Formula & Space group & Theory & Remark & Result & experiment \\
\hline
rubidium hafnium fluoride (RbHfF5) & P212121, #19 & r²SCAN & without LO-TO splitting & maximum zone-center phonon frequency (no LO-TO splitting) 625 cm-1 & - \\
magnesium indium oxide (Mg3In2O6) & C2/m, #12 & HSE06 & - & calculated band-gap energy 4.15 eV & - \\
perovskite-type Sc3InB & - & r²SCAN & - & total magnetic moment per atom 0.00 Bohr magnetons per atom & - \\
hexagonal Rb3Bi & - & r2SCAN with spin-orbit coupling & - & signed inversion gap at the r2SCAN level (positive if normal, negative if inverted) -0.02 eV & - \\
SrRuBH & P4/nmm, #129 & r²SCAN & - & formation enthalpy -0.50 eV per atom & - \\
sodium peroxide & P-6m2, #187 & r2SCAN+rVV10 & - & total magnetic moment per atom 0.00 Bohr magnetons per atom & - \\
Ca4Ga2As2S3 & R3m, #160 & r²SCAN & - & volume 23.2 Å³ per atom & - \\
PtBr2F & Immm, #71 & r2SCAN+rVV10, from the optical spectrum & - & conduction-electron plasma energy 3.43 eV & - \\
CdSiTeO6 & P312 & an optimally tuned hybrid (PBE-based, with a spin-orbit correction) & - & calculated difference between the minimum direct gap and the fundamental gap with the optimally tuned hybrid functional 0.48 eV & - \\
HgI2 & Pnma & HSE06+D3 & - & volume 38.9 Å³ per atom & HgI2 (P42/nmc): volume 39.46 Å³/atom (diffraction) \\
YSn2 intermetallic & Cmmm, #65 & r²SCAN & - & total magnetic moment per atom 0.00 Bohr magnetons per atom & - \\
cadmium pyroborate & P-1, #2 & at 0 K, the Pockels tensor & - & maximum rij^S 0.00 pm/V; maximum clamped n³r/ε (ε along the applied field) 0.00 pm/V; constant-strain EO figure of merit n³r in the most favorable direction 0.0 pm/V & - \\
bismuth oxyselenide & I4/mmm, #139 & HSE06 & - & formation enthalpy -0.90 eV per atom & formation enthalpy -0.9072 eV/atom (298 K, temperature dependence of measured decomposition pressure) \\
Hf4In3C2Cl2 & P-3m1 & r2SCAN+rVV10 & - & net transport spin polarization along the majority-spin direction 0.0 %; rms Fermi velocity 7.05 10⁵ m/s; smallest principal plasma frequency 0.29 eV; ρ × λ 30.4 10⁻¹⁶ Ω m²; ρλ along the best axis 20.4 10⁻¹⁶ Ω m²; largest principal plasma frequency 4.36 eV & - \\
MgInBr3 & R3m & r2SCAN+rVV10 & - & mass per unit volume 4.30 g/cm³; energy above the convex hull of competing phases 66 meV per atom; cohesive energy Ec 3.04 eV per atom & - \\
palladium platinum phosphide (Pd6Pt9P2) & R-3, #148 & r2SCAN, from the optical spectrum & - & conduction-electron plasma energy 3.11 eV & - \\
α-titanium nitride bromide & Pmmn, #59 & an optimally tuned hybrid (PBE-based, with a spin-orbit correction) & - & calculated difference between the minimum direct gap and the fundamental gap with the optimally tuned hybrid functional 0.00 eV & - \\
lead bismuth arsenide (PbBiAs) & P3m1, #156 & HSE06, intrinsic part, bands filled at 300 K & - & HSE06 SHC 792 ħ/e S/cm; HSE06 intrinsic SHC for a spin current polarized along its flow direction 174 ħ/e S/cm & - \\
ReO2N & Cmcm, #63 & r2SCAN+rVV10 & - & lowest optical phonon frequency at Γ 69 cm-1; highest Γ-point phonon frequency including LO–TO splitting 1245 cm-1; average frequency of the IR-active modes 652 cm-1 & - \\
NaCa3SbO6 & C2/c, #15 & r²SCAN & - & formation enthalpy -2.54 eV per atom & - \\
Hg4SiO4 & I41/a, #88 & r²SCAN & - & electron effective mass m* 0.38 mₑ & - \\
potassium lanthanum cadmium oxide (KLaCd2O4) & P-3m1, #164 & r²SCAN & - & calculated band-gap energy 1.68 eV & - \\
ZnSn(BO3)2 & R-3, #148 & PBEsol, Reuss's bound at 300 K & - & PBEsol-calculated K_Reuss at 300 K 147 GPa & - \\
La2GeI2 & P-3m1, #164 & r2SCAN+rVV10 & - & mass per unit volume 5.33 g/cm³; energy above the convex hull of competing phases -14 meV per atom; cohesive energy Ec 4.57 eV per atom & - \\
Na2GaAlSi2O8 & P-4 & r²SCAN & - & maximum thickness-mode coupling k_t² for longitudinal bulk acoustic waves 3.5 %; maximum longitudinal piezoelectric strain coefficient 6.3 pC/N; maximum longitudinal piezoelectric constant e33 0.43 C m⁻²; highest e31,f of a substrate-clamped film 0.61 C m⁻²; highest longitudinal piezoelectric g constant 120.8 mV m/N; (e31,f²/ε)_max 6.6 GPa & - \\
GeNbS4 & P-3m1, #164 & r²SCAN & - & width of the photon-energy interval showing hyperbolic behaviour 0.55 eV; C* 1; CIE 1976 lightness (L*) 54; a* (CIE 1976 L*a*b*) 1; b* -1; smallest eigenvalue of the plasma frequency tensor 0.23 eV & - \\
Ti2TaRe intermetallic & I4/mmm, #139 & PBEsol with the coupling to phonons & - & Sommerfeld coefficient 22.80 mJ/(mol K²) & - \\
ScAlCO & R-3m, #166 & r²SCAN & - & mass per unit volume 3.52 g/cm³; cohesive energy Ec 6.28 eV per atom & - \\
antimony(III) oxide & C2/m, #12 & r2SCAN+rVV10 & - & total magnetic moment per atom 0.00 Bohr magnetons per atom & - \\
calcium platinum germanide (Ca2PtGe3) & P6/mmm, #191 & r²SCAN & - & formation enthalpy -0.82 eV per atom & - \\
NaHg2TaF8 & P-31c & HSE06 & - & formation enthalpy -2.59 eV per atom & - \\
sodium tetrafluoroberyllate & Pnma, #62 & r2SCAN+rVV10 & - & volume 11.5 Å³ per atom & volume 12.49 Å³/atom (diffraction) \\